First-principles data

DFT-PBEsol gives Ni2AgGe in Fm-3m a density of states within about 0.2 eV of the Fermi energy of 0.583 states/eV per atom, an average electron speed at the Fermi level of 5.642 10⁵ m/s, a Voigt–Reuss–Hill shear modulus of 9.21 GPa, a polycrystalline Young's modulus (Hill) of 27.17 GPa, an elastic constant C11 of 180.5 GPa and an elastic constant C12 of 172.3 GPa.

DFT-r2SCAN gives α-Zr in P63/mmc (at 1.5 GPa) a density of states within about 0.2 eV of the Fermi energy of 0.826 states/eV per atom and an average electron speed at the Fermi level of 3.833 10⁵ m/s.

vdW-DF-cx gives L12 Pd3Ti in Pm-3m, no. 221 (uniaxial strain ε = -0.8% along [001]) (remark: doubtful) a density of states within about 0.2 eV of the Fermi energy of 0.348 states/eV per atom.

DFT-PBE gives L12 Cu3Au a density of states within about 0.2 eV of the Fermi energy of 0.273 states/eV per atom and an average electron speed at the Fermi level of 8.583 10⁵ m/s.

Measurements on Ti (P63/mmc) find a plasma energy of 2.52 eV (Drude fit by eye to infrared optical constants). DFT-r2SCAN gives α-Ti in P6_3/mmc, no. 194 a density of states within about 0.2 eV of the Fermi energy of 0.901 states/eV per atom, an average electron speed at the Fermi level of 3.160 10⁵ m/s, a free-carrier plasma energy averaged over all directions of 3.914 eV, a ħω_p,ab of 3.849 eV, an ωp ∥ c of 4.040 eV and a ⟨ρλ⟩ (orientational average) of 12.02 10⁻¹⁶ Ω m².

PW91 predicts that TiZr2NbN4 in P4/mmm, no. 123 has a density of states within about 0.2 eV of the Fermi energy of 0.408 states/eV per atom.

DFT-PBEsol gives AgTi3 in I4/mmm a density of states within about 0.2 eV of the Fermi energy of 1.460 states/eV per atom, an average electron speed at the Fermi level of 2.003 10⁵ m/s, a free-carrier plasma energy averaged over all directions of 3.658 eV, a ħω_p,ab of 4.021 eV, an ωp ∥ c of 2.790 eV and a ⟨ρλ⟩ (orientational average) of 9.808 10⁻¹⁶ Ω m².

DFT-r2SCAN gives LiMgRhSn in F-43m a density of states within about 0.2 eV of the Fermi energy of 0.390 states/eV per atom and an average electron speed at the Fermi level of 8.192 10⁵ m/s.

DFT-PBE gives ZrC2 in P6/mmm, no. 191 a density of states within about 0.2 eV of the Fermi energy of 0.317 states/eV per atom and an average electron speed at the Fermi level of 8.143 10⁵ m/s.

DFT-PBEsol gives Ru2AlTi in P4/mmm, no. 123 a density of states within about 0.2 eV of the Fermi energy of 0.630 states/eV per atom, an average electron speed at the Fermi level of 3.820 10⁵ m/s, a Voigt–Reuss–Hill shear modulus of 105.0 GPa, a polycrystalline Young's modulus (Hill) of 273.1 GPa, an elastic constant C11 of 394.6 GPa and an elastic constant C12 of 137.7 GPa.

DFT-PBE predicts that rock-salt NbC (at p = 7.5 GPa) has a density of states within about 0.2 eV of the Fermi energy of 0.369 states/eV per atom, an average electron speed at the Fermi level of 7.984 10⁵ m/s, a free-carrier plasma energy averaged over all directions of 7.450 eV and a ⟨ρλ⟩ (orientational average) of 7.156 10⁻¹⁶ Ω m².

DFT (LDA) predicts that NbW in Pm-3m, no. 221 (constrained to the WMo lattice) has a density of states within about 0.2 eV of the Fermi energy of 0.490 states/eV per atom and an average electron speed at the Fermi level of 9.721 10⁵ m/s.

DFT-r2SCAN predicts that PdHf2 in I4/mmm, no. 139 has a density of states within about 0.2 eV of the Fermi energy of 0.600 states/eV per atom, an average electron speed at the Fermi level of 4.895 10⁵ m/s, a free-carrier plasma energy averaged over all directions of 4.767 eV, a ħω_p,ab of 4.833 eV, an ωp ∥ c of 4.632 eV and a ⟨ρλ⟩ (orientational average) of 12.11 10⁻¹⁶ Ω m².

DFT (LDA) gives Au in Fm-3m (at 3 GPa) a density of states within about 0.2 eV of the Fermi energy of 0.278 states/eV per atom and an average electron speed at the Fermi level of 13.49 10⁵ m/s.

DFT-PBE gives PdF2 in P4_2/mnm, no. 136 (constrained to the ZnF2 lattice) a density of states within about 0.2 eV of the Fermi energy of 0.730 states/eV per atom.

Measurements on Mo (Im-3m) find a shear modulus of 126 GPa (polycrystal, 293 K), a Young's modulus of 317 GPa (polycrystal, as-rolled), a C11 of 463.7 GPa (single crystal, 273 K) and a C12 of 163 GPa (body-centered cubic, quoted earlier experiment). DFT-PBEsol predicts that Mo in Im-3m, no. 229 has a density of states within about 0.2 eV of the Fermi energy of 0.622 states/eV per atom, an average electron speed at the Fermi level of 8.043 10⁵ m/s, a Voigt–Reuss–Hill shear modulus of 128.7 GPa, a polycrystalline Young's modulus (Hill) of 334.8 GPa, an elastic constant C11 of 497.2 GPa and an elastic constant C12 of 171.3 GPa.